First-principles data

Formula & Space group & Case & Functional & Remark & Result & expt. \\
\hline
Pb2HgSe3 & P-3m1 & - & PET-OMat-S (machine-learned potential) & - & single-crystal elastic constant C11 51.56 GPa; single-crystal elastic constant C12 37.14 GPa; single-crystal elastic constant C13 38.65 GPa; single-crystal elastic constant C33 59.94 GPa; single-crystal elastic constant C44 -9.37 GPa & - \\
CH & P-3m1 & - & HSE06@PBE & - & calculated Eg 4.86 eV & - \\
CsCl-type RuSi & Pm-3m & - & PET-OMAD-S (machine-learned potential) & - & polycrystalline shear modulus in the Voigt-Reuss-Hill approximation 113.6 GPa; Young's modulus E in the Hill approximation 295.8 GPa; relative total energy (P213 phase taken as zero) -13.34 meV atom⁻¹; Poisson's ratio (Voigt–Reuss–Hill average) 0.302; longitudinal wave speed cL in a polycrystal 6.784 km s⁻¹; vt (polycrystal) 3.610 km s⁻¹ & - \\
B20 PtAl & - & - & PBEsol & - & mean atomic volume 14.4 Å³ per atom & - \\
YAg2 & I4/mmm & +1.5% shear deformation between [110] and [001] & PBE & - & D(E) averaged from about 0.2 eV below to about 0.2 eV above EF 0.428 states/eV per atom; Fermi-surface average of vF 5.565 10⁵ m/s; energy relative to the unstrained structure 0.415 meV atom⁻¹; tangential stress 0.432 GPa & - \\
CsBiO3 & Pm-3m & in the RbBiO3 lattice & PBEsol & - & polycrystalline shear modulus in the Voigt-Reuss-Hill approximation 76.25 GPa; Young's modulus E in the Hill approximation 187.9 GPa; single-crystal elastic constant C11 244.9 GPa; single-crystal elastic constant C12 52.93 GPa; single-crystal elastic constant C44 65.33 GPa; Poisson's ratio (Voigt–Reuss–Hill average) 0.232 & - \\
Ge2Sc2Se5 & P-3m1 & - & r2SCAN+rVV10 & - & formation enthalpy -1.12 eV/atom & - \\
CdHgZr2S6 & R32 & (0001) plane strained biaxially by -1.6% & PET-OMAD-S (machine-learned potential) & - & mean atomic volume 21.8 Å³ per atom & - \\
Sn3Se4Te2 & P3m1 & - & rVV10 & - & D(E) averaged from about 0.2 eV below to about 0.2 eV above EF 0.395 states/eV per atom & - \\
GeSi9 & R3m & (0001) plane strained biaxially by -0.75% & Tersoff (force field) & - & mean atomic volume 20.1 Å³ per atom & - \\
MgHf & R-3m & - & PBEsol & - & minimum optical phonon frequency ω_min at the Γ point (imaginary modes negative) 108.4 cm^-1 & - \\
B2NP & P-6m2 & - & PET-OMat-S+D3(BJ) (machine-learned potential) & - & single-crystal elastic constant C11 425.0 GPa; single-crystal elastic constant C12 244.7 GPa; single-crystal elastic constant C13 -7.79 GPa; single-crystal elastic constant C33 31.13 GPa; single-crystal elastic constant C44 -0.38 GPa & - \\
platinum disulphide (PtS2) & P-3m1 & - & r2SCAN & doubtful: so small a gap may close between the k-points & calculated Eg 0.07 eV & band gap 0.95 eV \\
Zr2Mo2C3Si & P63mc & -3% uniaxial strain along [0001], other dimensions held & PBEsol & - & D(E) averaged from about 0.4 eV below to about 0.4 eV above EF 0.345 states/eV per atom; energy relative to the unstrained structure 14.22 meV atom⁻¹; uniaxial stress (+ tensile, − compressive) -12.23 GPa & - \\
TiSiO4 & P2 & -3% uniaxial strain along [001] & r2SCAN+D3(BJ) & - & mean atomic volume 14.5 Å³ per atom & - \\
GeSi2O6 & C222 & - & GW (G0W0@PBE) & - & calculated Eg 7.85 eV & - \\
PbGeSTe & Pmm2 & in the PbSnSTe lattice & PBEsol & - & nearest-neighbor distance averaged over all atoms 2.814 angstrom; avg. NN distance at the Ge site (6 neighbors) 3.088 angstrom & - \\
MoSeTe & R3m & (0001) plane strained biaxially by +2.4% & GW (G0W0@PBEsol) & - & calculated Eg 0.77 eV & - \\
WTiO4 & Cmmm & [001] axis strained uniaxially by +1.5% & PBE & - & mean atomic volume 11.1 Å³ per atom & - \\
YNi3GaBi & P-6m2 & - & PBE & - & D(E) averaged from about 0.2 eV below to about 0.2 eV above EF 0.864 states/eV per atom & - \\
hafnium titanate (HfTiO4) & Cm & (010) plane strained biaxially by +3% & r2SCAN & - & mean biaxial stress (tension positive) 8.963 GPa & - \\
CaF2-type nickel disilicide & - & [001] axis strained uniaxially by +1.2% & PBEsol & without LO-TO splitting & highest phonon wavenumber at q = 0 (without LO–TO splitting) 335 cm^-1 & - \\
SnSi2O6 & C2 & - & rigid-ion Morse (force field) & - & polycrystalline shear modulus in the Voigt-Reuss-Hill approximation 14.08 GPa; Young's modulus E in the Hill approximation 34.78 GPa; Poisson's ratio (Voigt–Reuss–Hill average) 0.235; longitudinal wave speed cL in a polycrystal 3.471 km s⁻¹; vt (polycrystal) 2.044 km s⁻¹; Debye temperature from elastic constants 274.5 K & - \\
lead zirconate titanate 50/50 (Pb2ZrTiO6) & P4/mmm & P = 7.5 GPa & HSE06 & - & calculated Eg 3.32 eV & - \\
double perovskite LiSr2ReO6 & Fm-3m & - & r2SCAN & - & polycrystalline shear modulus in the Voigt-Reuss-Hill approximation 60.29 GPa; Young's modulus E in the Hill approximation 151.8 GPa; single-crystal elastic constant C11 163.7 GPa; single-crystal elastic constant C12 75.83 GPa; single-crystal elastic constant C44 74.51 GPa & - \\
TbNi2B2C & I4/mmm & - & LDA & - & magnetization M 0.96 Bohr magnetons per atom & - \\
Mn2FePtNi4 & Pmm2 & - & PET-OMat-S (machine-learned potential) & - & polycrystalline shear modulus in the Voigt-Reuss-Hill approximation 74.92 GPa; Young's modulus E in the Hill approximation 188.9 GPa; Poisson's ratio (Voigt–Reuss–Hill average) 0.261; longitudinal wave speed cL in a polycrystal 4.746 km s⁻¹; vt (polycrystal) 2.699 km s⁻¹; Debye temperature from elastic constants 389.9 K & - \\
SnVS2Se2 & P-3m1 & - & PBE & - & magnetization M 0.17 Bohr magnetons per atom & - \\
In3GaAl2N6 & Cm & - & PBE & - & length of lattice vector a 12.38 angstrom; lattice constant b 3.347 angstrom; unit-cell parameter c 8.028 angstrom; density 5.709 g/cm^3; nearest-neighbor distance averaged over all atoms 1.997 angstrom; β angle of the conventional unit cell 105.1 deg & - \\
SiGe & I-4m2 & - & LDA & doubtful: it includes the strain energy of another functional's geometry & formation enthalpy 0.24 eV/atom & - \\
lisitsynite (KBSi2O6) & - & P = 4.5 GPa & r2SCAN & - & length of lattice vector a 4.591 angstrom; lattice constant b 9.748 angstrom; unit-cell parameter c 10.27 angstrom; density 2.921 g/cm^3; nearest-neighbor distance averaged over all atoms 1.634 angstrom; smallest first-neighbour distance of potassium 2.589 angstrom & KBSi2O6 (P212121): a = 4.704, b = 9.963, c = 10.435 Å (diffraction, on the paper's own axes) \\
SrSc2TiO6 & R3 & - & rigid-ion Morse (force field) & without LO-TO splitting & highest phonon wavenumber at q = 0 (without LO–TO splitting) 806 cm^-1 & - \\